gamma-PbGe4O9, +2.4% [100] uniaxial strain by DFT-r2SCAN => volume per atom 13 Å³/atom; vs experiment: unstrained PbGe4O9 (C2): volume = 12.59 Å³/atom (diffraction)
Mg3LiHg2 [P4/mmm] by DFT (LDA) => DOS within ~0.2 eV of EF 0.273 states/eV per atom
PdZrSr2O6 [Fm-3m, #225] by OFR2 => harmonic mean of the directional hole effective masses 2.085 m₀
HfZr2CrC4 [C2/m], on the lattice of HfTi2CrC4 by DFT-r2SCAN => average nearest-neighbor distance ⟨dNN⟩ 2.136 angstrom, mean distance d_avg of the 6 nearest atoms from the Zr site 2.234 angstrom